Computed values

ScZr₃Ni₂ (Cmmm) by DFT-r2SCAN → formation energy -0.28 eV per atom
Zr₅CuPb₃ (P6₃/mcm) by a learned potential, Reuss's bound at 300 K, on a structure that the potential relaxed and DFT didn't → Reuss bulk modulus at 300 K by a learned potential 111.5 GPa
LuIn₃ (Pm3̄m) by DFT-r2SCAN → volume 23.7 Å³ per atom; vs lab value: volume 23.59 Å³/atom (diffraction)
LiGaTeS (Cc) by DFT-r2SCAN → volume 24.7 Å³ per atom
Mg₂TiRu₂ (I4/mmm) by DFT-PBEsol → formation energy -0.24 eV per atom
Cd₂P₃I (C2/c) by DFT-HSE06 → volume 24.2 Å³ per atom; vs lab value: Cd2P3I (Cc): volume 23.74 Å³/atom (diffraction)
LaCu₂ (P6/mmm) by DFT-r2SCAN → formation energy -0.20 eV per atom
PrPd₅Al₂ (I4/mmm) by DFT-r2SCAN → volume 16.4 Å³ per atom
ZrAl₂Si (I4/mmm) by linear response in PBEsol → electron-phonon coupling λ 0.57
FeGeO₃ (P1̄) by DFT-r2SCAN → largest atomic moment 3.41 μB, magnetisation 0.92 T, lead of parallel spins over the best other order 5 meV per magnetic atom
TlYO₂ (R3̄m) by DFT-r2SCAN → volume 16.9 Å³ per atom
Na3As-type Li₃P, temperature: 600, doping: 20 by DFT-r2SCAN → conductivity mass with 10²⁰ electrons per cm³ at 600 K 0.34 mₑ, complexity factor with 10²⁰ electrons per cm³ at 600 K 1.9, peak power factor with electrons at 600 K for 10 fs along the best axis 16.6 μW/(cm K²), conductivity mass with 10²⁰ holes per cm³ at 600 K 1.03 mₑ, complexity factor with 10²⁰ holes per cm³ at 600 K 2.4, peak power factor with holes at 600 K for 10 fs along the best axis 39.6 μW/(cm K²)
Cu₂Al₂Se₃S (C2) by the Wannier-Mott model (on r²SCAN's masses and permittivity) → radius of the exciton by the Wannier-Mott model 25.6 Å, binding energy of the exciton by the Wannier-Mott model 0.043 eV
CsBr₃ (R3̄m) by r²SCAN, of the electrons alone, at long wavelengths → refractive index 1.876, birefringence 0.690
SrAs (P6̄2m), wavelength: 633, thickness: 10 by PBEsol, for the best-conducting or the mean polarisation → photon energy at which transitions between bands give an ε2 of 1 for the best-conducting or the mean polarisation 1.38 eV
CaSiH (R3̄m) by r²SCAN+rVV10 → volume 17.2 Å³ per atom